DFT results

According to PET-OMat-S (machine-learned potential), Sn₂GeS₃ (space group No. 164) (remark: without LO-TO splitting) has a highest phonon wavenumber at q = 0 (without LO–TO splitting) of 226 cm-1.
According to MACE-MPA-0 (machine-learned potential), HfWSi₂ (space group No. 26) (remark: doubtful: it relaxed to a cell whose proportions differ from the given one's by over 8%) has a mean atomic volume of 15.4 Å³/atom.
According to revPBE, TiZrS₄ (space group No. 18) has a calculated Eg (direct) of 0.640 eV.
According to SevenNet-0+D3(BJ) (machine-learned potential), Al₂PSb (space group No. 115) (Pm ordering, 67% unlike pairs) has a mean atomic volume of 24.0 Å³/atom.
At the PBEsol level, BaMnSb2 (space group I4/mmm) (-0.75% uniaxial strain along [110]) shows a largest local magnetic moment (spin contribution) of 3.608 μB, an energy relative to the unstrained structure of 0.401 meV per atom and a uniaxial stress (+ tensile, − compressive) of -0.542 GPa. In the lab, BaMnSb2 (I4/mmm) shows an ordered moment of 3.95 μB (for Mn, at 4 K, by neutron diffraction, on a single crystal).
At the PBEsol level, zinc silicon nitride (ZnSiN₂) (space group No. 166) shows a frequency of the lowest Γ-point optical mode (negative values denote imaginary frequencies) of 96.19 cm-1, an average high-frequency dielectric constant of 6.739, a directionally averaged long-wavelength refractive index of 2.596 and a birefringence (ne − no) of 0.160. In the lab, ZnSiN2 (Pna21) shows a refractive index of 2.205 (film, at 676.4 nm, along c, TE max guided mode, assumed to be n_z).
According to EAM (force field), Ni₂AuFe (space group No. 166) has a mean atomic volume of 12.9 Å³/atom.
According to r²SCAN, NbTaSb₂O₁₀ (space group No. 6) has a heat of formation of -2.16 eV atom⁻¹.
According to PET-OMat-S (machine-learned potential), SnMn₃C (space group No. 221) ((001) in-plane biaxial strain of -2%) has an energy relative to the unstrained structure of 10.33 meV per atom and an average in-plane stress (tensile positive) of -7.550 GPa.
According to PBEsol, BiGaFe₃Y (space group No. 187) ([11̄00] axis strained uniaxially by -1.5%) has a mean atomic volume of 16.9 Å³/atom.
According to PBE+D3(BJ), GaIn₃Se₄ (space group No. 156) ([112̄0] axis strained uniaxially by +1%) has an average Poisson strain of -0.249 %.
At the PBE level, orthorhombic tridymite (SiO2) (space group C2221) (-2% biaxial strain in the (001) plane) shows an energy relative to the unstrained structure of 2.984 meV per atom and an average in-plane stress (tensile positive) of -1.362 GPa.